{"compound": "Na2PdH4", "space_group": "I4/mmm", "method": "PBEsol", "enthalpy of formation [eV/atom]": -0.28}
{"compound": "tetragonal AgIn2", "space_group": "I4/mmm", "system": "started as I4/mmm", "method": "PBEsol", "remark": "doubtful: it includes the strain energy of another functional's geometry", "enthalpy of formation [eV/atom]": 0.03}
{"compound": "HfTiO4", "space_group": "P-4m2", "lab value": "HfTiO4 (orthorhombic alpha-PbO2 type, disordered, Pbcn): formation enthalpy = -2034 kJ/mol (powder, 298 K, oxide-melt solution calorimetry with tabulated oxide enthalpies)", "method": "PBE", "enthalpy of formation [eV/atom]": -3.18}
{"compound": "LiPbP", "space_group": "P42/mmc", "method": "PET-MAD-S 1.6 (machine-learned potential)", "enthalpy of formation [eV/atom]": -0.19}
{"compound": "InFe3O6", "space_group": "R3", "method": "PBEsol", "enthalpy of formation [eV/atom]": -1.31}
{"compound": "tetragonal VWO4", "space_group": "I-4m2", "method": "PBEsol", "enthalpy of formation [eV/atom]": -2.17}
{"compound": "In7P6As", "space_group": "Imm2", "method": "PBE", "enthalpy of formation [eV/atom]": -0.24}
{"compound": "cubic Lu2TiCoO6", "space_group": "Fm-3m", "method": "PBEsol", "enthalpy of formation [eV/atom]": -2.56}
{"compound": "hexagonal WN", "space_group": "P6_3mc", "lab value": "WN (phase not stated): formation enthalpy = -24 kJ/mol", "method": "rSCAN", "enthalpy of formation [eV/atom]": -0.16}
{"compound": "cubic Ir3HgN", "space_group": "Pm-3m", "method": "PBE", "enthalpy of formation [eV/atom]": 0.73}
{"compound": "trigonal ordered In0.5Al0.5Sb", "space_group": "P3m1", "method": "PW91", "remark": "doubtful: it includes the strain energy of another functional's geometry", "enthalpy of formation [eV/atom]": -0.14}
{"compound": "trigonal Ti3Ta3Al2C4", "space_group": "P-3m1", "method": "LDA", "remark": "doubtful: it includes the strain energy of another functional's geometry", "enthalpy of formation [eV/atom]": -0.78}
{"compound": "Mg2GeSiO6", "space_group": "R3", "system": "R3 order with 12% unlike pairs", "method": "PBE", "enthalpy of formation [eV/atom]": -2.31}
{"compound": "BaSnZr2O6", "space_group": "Pmm2", "method": "PBEsol", "remark": "doubtful: it includes the strain energy of another functional's geometry", "enthalpy of formation [eV/atom]": -2.93}
{"compound": "MnNiTi2O6", "space_group": "R3", "method": "PBE", "remark": "not the ground state; doubtful: it includes the strain energy of another functional's geometry", "enthalpy of formation [eV/atom]": -2.41}
{"compound": "TaPtS4", "space_group": "P2/m", "method": "r²SCAN+D3(BJ)", "enthalpy of formation [eV/atom]": -0.77}